Simulation summary

[r2SCAN meta-GGA] monoclinic SnGeScSb₃Te₈ (space group No. 6): energy of formation = -0.18 eV/atom
[LAK] orthorhombic Ba₂SrTi₃O₉ (space group No. 65) (remark: doubtful: it includes the strain energy of another functional's geometry): energy of formation = -3.48 eV/atom
[SevenNet-l3i5 (machine-learned potential)] CaZnO2 (space group R3m): energy of formation = -2.03 eV/atom
[SevenNet-0 (machine-learned potential)] trigonal TaSiC₂ (space group No. 156): energy of formation = -0.17 eV/atom
[r2SCAN+D3(BJ)] NbW3Se8 (space group Pmm2): energy of formation = -0.70 eV/atom
[PBE+U] cubic Gd₃Cu₆Ga₂ (space group No. 229): energy of formation = -0.31 eV/atom
[r2SCAN meta-GGA] trigonal TaWN₂ (space group No. 156): energy of formation = -0.65 eV/atom
[DFT (PBE)] LiY3Pd2Hg2 (space group R-3m): energy of formation = -0.31 eV/atom
[DFT (PBEsol)] cubic PdSi (space group No. 216): energy of formation = -0.01 eV/atom; vs measured: PdSi (Pnma): formation enthalpy = -57.8 kJ/mol
[MS2] orthorhombic PtSi (remark: doubtful: it includes the strain energy of another functional's geometry): energy of formation = -0.52 eV/atom; vs measured: formation enthalpy = -120 kJ/mol (298.15 K)
[DFT (PBEsol)] Rb3GaO3 (space group C2/m): energy of formation = -1.62 eV/atom
[DFT (PBEsol)] LaSi2TaO8 (space group I-4m2): energy of formation = -2.95 eV/atom
[PET-OMat-S (machine-learned potential)] monoclinic PdCo₂Ni (space group No. 11): energy of formation = 0.03 eV/atom
[DFT (PBE)] NaCl-type BaO: energy of formation = -2.56 eV/atom; vs measured: formation enthalpy = -553.5 kJ/mol (NaCl type, 298 K)
[optB88-vdW] Si6C4SnGe (space group P1) (remark: doubtful: it includes the strain energy of another functional's geometry): energy of formation = 0.27 eV/atom
[PBE+U] tetragonal Ca₂NiIn₂O₆ (space group No. 139): energy of formation = -2.10 eV/atom
[PET-OMAD-S (machine-learned potential)] rhombohedral GeSn₂C₂ (space group No. 160): energy of formation = 0.56 eV/atom
[WC] tetragonal PbAl₂HfO₆ (space group No. 121) (remark: doubtful: it includes the strain energy of another functional's geometry): energy of formation = -2.70 eV/atom
[MACE-MPA-0 (machine-learned potential)] monoclinic Cd₃In₂GeO₈ (space group No. 8): energy of formation = -1.39 eV/atom
[PET-OMat-S (machine-learned potential)] orthorhombic ScTaH₂ (space group No. 47): energy of formation = -0.28 eV/atom
[DFT (PBEsol)] orthorhombic PbSi₅C₄Ge₂ (space group No. 25) (remark: doubtful: it includes the strain energy of another functional's geometry): energy of formation = 0.43 eV/atom
[PET-OMat-S (machine-learned potential)] tetragonal Ta₂CrB₂ (space group No. 127): energy of formation = -0.71 eV/atom
[r2SCAN meta-GGA] orthorhombic ordered Sn₀.₅Ge₀.₅O₂ (space group No. 30): energy of formation = -1.82 eV/atom
[DFT (PBE)] dolomite-type MgB₂SnO₆: energy of formation = -2.27 eV/atom